Simulation summary

BeZn3Se3Te in R3m / HSE06 / ΔEf -0.7 eV/atom
MoNScSn in No. 187 / r²SCAN / calculated Eg 0.0 eV
ReS3SeW in No. 156 / r²SCAN+D3(BJ) / lattice parameter a 3.167 angstrom / c 12.62 angstrom / theoretical density 8.255 g/cm³ / mean nearest-neighbor separation 2.415 angstrom
GeRh2Zn in No. 123 / r²SCAN / e-ph resistivity at 300 K (I ∥ ab) 16.42 micro-ohm cm / ρph(300 K) along c 22.60 micro-ohm cm / electron-phonon coupling constant λ 0.350 / electron mean free path (EMFP) at 300 K 10.27 nm
F6GeLiRb in No. 149 / PBEsol / mean atomic volume 16 Å³/atom
AgAlS2 in No. 115, at 1 gigapascals / r²SCAN (remark: without LO-TO splitting) / top zone-centre optical mode 475 cm^-1
BaCuO2 in No. 63 / r²SCAN / theoretical density 5.969 g/cm³ / mean nearest-neighbor separation 2.156 angstrom / lattice parameter a 5.884 angstrom / unit cell dimension b 9.267 angstrom / c 4.752 angstrom / ⟨d⟩ from the Cu site to its 4 NNs 1.960 angstrom
SnTi3 in No. 221 / PBEsol+SOC (remark: without LO-TO splitting) / top zone-centre optical mode 247 cm^-1
Ge2O6Zr in No. 162, +6.75% [11-20]/[0001] shear strain / r²SCAN / calculated min. direct gap 4.067 eV
GaO4V in No. 13 / r²SCAN (remark: doubtful) / directionally averaged hole effective mass (harmonic mean) 1.110 m₀
ordered SnTe0.75Se0.25 in No. 5 / PET-OMat-S (machine-learned potential) (remark: without LO-TO splitting) / top zone-centre optical mode 104 cm^-1
Cr6N2PdPt in No. 225, +2.25% [001]/[110] shear strain / r²SCAN (remark: doubtful: two programs disagree under PBEsol) / magnetic moment per atom 1.2 Bohr magnetons per atom
Na2ZnSiS2Se2 in Fmm2 / r²SCAN / calculated Eg 1.6 eV
Ba3V2O8 in R-3m, -1% biaxial strain in the (0001) plane / PBEsol / lowest optical phonon frequency at Γ (imaginary shown as negative) 35.60 cm^-1 / mean clamped-ion dielectric constant 4.062 / direction-averaged n(0) 2.015 / double refraction (ne − no) 0.011
CsLuSeTe in No. 160 / PET-OMat-S (machine-learned potential) (remark: without LO-TO splitting) / top zone-centre optical mode 150 cm^-1
GeNb2Sb2Si in No. 115 / revTPSS / mean atomic volume 18 Å³/atom
AlBiO6Zn2 in No. 146, -3% (11-20) biaxial strain / HSE06 / calculated Eg 2.5 eV
Sc6AlFeO2 in Fm-3m / PBEsol / calculated Eg 0.0 eV
InTe in Fm-3m / MS1 / mean atomic volume 30 Å³/atom; vs measured: volume 29.22 Å³/atom (diffraction)
RbNa2P in Pmmn / TASK / calculated min. direct gap 2.030 eV
ordered In2Sb0.5As2.5 in No. 44 / SevenNet-l3i5 (machine-learned potential) / mean atomic volume 31 Å³/atom
Cl2PoTe in No. 12 / rev-vdW-DF2 (remark: doubtful: it includes the strain energy of another functional's geometry) / ΔEf -0.5 eV/atom
S2Sr3Te in No. 164 / r²SCAN / mean atomic volume 31 Å³/atom
Li4H2O2BrCl in Pm / vdW-DF-C09 / electron band mass 0.46 m₀